First-principles data

formula, space group, case, functional, remark, result, measured
ZrS2I2, -, "Te substituting for S (site 2 of 2) in a sheet, 1 in 12", PET-OMat-S (machine-learned potential), -, substitution energy 0.70 eV, -
CsAlTe2, I4/mcm, "germanium incorporated on the aluminum sublattice (Ge_{Al}), 1 in 8", r²SCAN, -, net spin moment of the cell 0.997 μB; largest spin moment on one atom 0.117 μB, -
Al5P3AsSb (11-20), R3m, 8.0 Å film, LDA, -, calculated band gap 0.89 eV, -
BaMgY2O5, Immm, -, GGA-PBEsol, -, static permittivity 25.8, -
La3ScAl4O12, Im-3m, -, MACE-MPA-0 (machine-learned potential), -, volume 10.7 Å³/atom, -
InSb3STe5, Cm, "2D sheet, 2 layers", r²SCAN+D3(BJ), doubtful, ionization energy 5.19 eV, -
CaGe2O5, Pbam, "Na substituting for Ca, 1 in 4", MACE-MPA-0+D3(BJ) (machine-learned potential), -, substitution energy 4.37 eV, -
CoNi2InSb, P-6m2, "tin incorporated on the indium sublattice (Sn_{In}), 1 in 6", PBEsol+DMFT, -, largest lasting moment of a d shell in the paramagnet 0.218 μB; largest instantaneous moment of a d shell 1.338 μB, -
MgSc6In, P4/mmm, "cadmium incorporated on the scandium sublattice (Cd_{Sc}) (next to 2 In, 2 Mg and 8 Sc), 1 in 24", r²SCAN, -, lattice constant a 4.534 Å; lattice constant c 9.169 Å; mean distance from the doped site to its 12 nearest neighbours 3.190 Å; change in volume per atom -0.437 %, -
SrIr2Si2 (100), I4/mmm, 4.1 Å film, HSE, -, calculated band gap 0.00 eV, -
Zr2Sn2S3Se5, P3m1, "neutral tin-on-sulfur antisite (Sn_{S}) (site 3 of 3), 36-atom cell, from the pure elements", rVV10, doubtful, defect formation energy 3.70 eV, -
HfTiTaPd, P4mm, "(110) surface, 9.1 Å film", HSE, -, calculated band gap 0.00 eV, -
RbScF2Cl2, P4/mmm, -, r²SCAN, -, shear modulus (Hill average) 24.43 GPa; Young's modulus (Hill average) 62.17 GPa; elastic constant C11 133.1 GPa; elastic constant C12 13.95 GPa; elastic constant C13 16.48 GPa; elastic constant C33 67.98 GPa, -
BaZnOS, P3m1, -, PET-OMAD-S+D3(BJ) (machine-learned potential), -, volume 20.3 Å³/atom, "BaZnOS (Cmcm): volume = 19.47 Å³/atom (240 K, diffraction)"
TiHfCN (110), P4/mmm, 6.6 Å film, r²SCAN, -, mean distance to the nearest neighbour 2.162 Å; distance between the film's outermost nuclei 4.497 Å; shortest distance between two atoms 2.065 Å, -
Hf8Ga2C3N3, P-3m1, "neutral vacancy on the hafnium sublattice (V_{Hf}) (next to 3 N), 48-atom cell, from the pure elements", r²SCAN, -, defect formation energy 2.83 eV, -
GeSi4O10, Cm, "nitrogen incorporated on the oxygen sublattice (N_{O}) (site 3 of 7), 1 in 20", HSE, -, calculated widest gap near the Fermi level 3.105 eV; calculated gap between filled and empty levels 3.105 eV; net spin moment of the cell 1 μB; largest spin moment on one atom 0.618 μB, -
Ti2Nb8Ge3Si3, P1, "neutral titanium-on-silicon antisite (Ti_{Si}) (site 1 of 2), 32-atom cell, from the pure elements", HSE, doubtful: it includes the strain energy of another functional's geometry, defect formation energy 2.57 eV, -
luzonite (Cu3AsS4), -, "tin incorporated on the arsenic sublattice (Sn_{As}), 1 in 4", HSE, -, density of states within about 0.4 eV of the Fermi level 0.225 states/eV per atom, -
Nb3S, C2, -, SOGGA, -, density of states within about 0.4 eV of the Fermi level 0.639 states/eV per atom, -
Ga5AlP4As2, Cm, "neutral vacancy on the arsenic sublattice (V_{As}), 36-atom cell", r²SCAN, -, mean outward shift of the defect site's first shell of neighbours -0.195 Å; largest shift of a host atom 0.474 Å, -
Sr5N2S2, C2/m, -, HSE, -, shortest distance between two atoms 2.494 Å, -
TiSi4C5, I-4, "neutral vacancy on the titanium sublattice (V_{Ti}), 40-atom cell", HSE, -, mean outward shift of the defect site's first shell of neighbours 0.174 Å; largest shift of a host atom 0.174 Å, -
RuSn5Pb3, P-62m, -, r²SCAN+SOC, -, energy of formation 0.08 eV/atom, -